Q: What does DFT-PBEsol give for Ga4AlP2As3 (space group R3m)?
A: The mean atomic volume is 21.7 A^3/atom.

Q: What does PBEsol+D3 give for InGa₂Al₃P₆ (space group P4̄m2) (at 0.5 GPa)?
A: The mean atomic volume is 20.8 A^3/atom.

Task: estimate the PET-OMAD-S (machine-learned potential) result for Pt4SiGe3 (space group Cm).
Answer: mean atomic volume 16.8 A^3/atom

Experimentally, unstrained TaPd3 (I4/mmm) has a volume of 15.01 Å³/atom (diffraction).
Task: estimate the DFT-HSE06 result for TiAl3-type TaPd₃ (+1.5% biaxial strain in the (001) plane).
Answer: mean atomic volume 15.3 A^3/atom

Experimentally, Sr2CuO3 (Immm) has a volume of 14.54 Å³/atom (diffraction).
Task: estimate the DFT-HSE06 result for distrontium cuprate (space group Immm).
Answer: mean atomic volume 14.5 A^3/atom

Task: estimate the DFT-PBEsol result for LaBiFeAlO₆ (space group R3) (remark: not the ground state).
Answer: mean atomic volume 11.5 A^3/atom

Q: What does DFT-PBEsol give for Ba3Mg2ZnCu6 (space group C2/m)?
A: The mean atomic volume is 23.1 A^3/atom.

Q: What does vdW-DF-cx give for Sr2CdI6 (space group P-31m) (at 1.5 GPa)?
A: The mean atomic volume is 38.2 A^3/atom.